We ran PET-OMat-S (machine-learned potential) on SrMoFeP2 (#119) and found that its volume per atom is 18.7 A^3/atom. We ran SevenNet-l3i5 (machine-learned potential) on Ga2AsSb (#156) and found that its volume per atom is 26.6 A^3/atom. When ZrRuSi (#11) is calculated with r²SCAN+SOC, the N(E) within ~0.4 eV of E_F is 0.554 states/eV per atom. When Cu2Te (#14) is calculated with rVV10, the formation energy is 0.07 eV/atom. In the lab, Cu2Te (phase not stated) shows a formation enthalpy of -10 kcal/mol (298 K). When MgTiO3 (#99) is calculated with PBE0, the computed band gap E_g is 5.44 eV. As measured, MgTiO3 (R-3) has a band gap of 3.7 eV (298 K). When 6H-SiC ([11-20]–[1-100] shear strain: +5.4%) is calculated with HSE06, the computed band gap E_g is 2.42 eV. In experiments on unstrained SiC (6H, P63mc), the band gap is 3.0 eV (UV-Vis-NIR transmission). We ran rev-vdW-DF2 on Mg2Al2Se5 (#164) ([1-100]–[0001] shear strain: +3%) and found that its hole effective mass m_h* harmonically averaged over directions is 0.689 m0, its energy difference ΔE with respect to the unstrained lattice is 0.738 meV per atom and its shear stress is 0.294 GPa. We ran OFR2 on Ni2CrTaO6 (#146) (remark: doubtful) and found that its hole effective mass m_h* harmonically averaged over directions is 4.403 m0. When Ni3Sn-type Mn3Sn (under 2 GPa pressure) is calculated with r²SCAN, the elastic stiffness constant C13 is 29.27 GPa, the elastic stiffness constant C33 is 169.8 GPa, the elastic stiffness constant C44 is 63.98 GPa, the maximum local spin moment is 3.758 μ_B, the Poisson's ratio from the Hill-averaged bulk and shear moduli is 0.166 and the aggregate compressional wave velocity V_P is 4.494 km s⁻¹. As measured, Mn3Sn (P63/mmc) at ambient pressure has an ordered moment of 2.54 μB (single crystal, for Mn, single-crystal neutron diffraction at 300 K). As measured, Mn3Sn (hexagonal kagome, antiferromagnetic, P63/mmc) at ambient pressure has a C13 of 18.1 GPa (single crystal, 300 K, resonant ultrasound spectroscopy), a C33 of 165.3 GPa (single crystal, 300 K, resonant ultrasound spectroscopy) and a C44 of 52 GPa (single crystal, 300 K, resonant ultrasound spectroscopy). When UAgAl (P63/mmc) is calculated with SevenNet-l3i5 (machine-learned potential), the lowest ω_opt(Γ) (< 0 if imaginary) is 94.30 cm-1. We ran evGW0@r²SCAN on AuCl3 (P21/c) (at 1.5 GPa) and found that its computed band gap E_g is 3.25 eV. When Sr2PtH4 (#139) is calculated with SCAN+rVV10, the computed band gap E_g is 1.21 eV. When ZrNbTa2Ge2 (#99) is calculated with PET-OMat-S (machine-learned potential) (remark: without LO-TO splitting), the highest optical phonon frequency at Γ is 252 cm-1. When RuNi5 (#38) (+2.4% isotropic strain within the (010) plane) is calculated with GGA-PBEsol, the a is 4.157 Å, the b-axis lattice constant is 2.456 Å, the c-axis length is 13.29 Å, the D_calc is 9.656 g/cm³, the mean nearest-neighbor separation is 2.456 Å and the minimum distance from Ni to its nearest neighbors is 2.456 Å. We ran r²SCAN on Mg3La4Ge (#123) (+0.5% isotropic strain within the (110) plane) and found that its volume per atom is 30.3 A^3/atom. We ran HSE06+D3 on Hf3PtS2Se6 (P2/m) and found that its computed band gap E_g is 0.88 eV.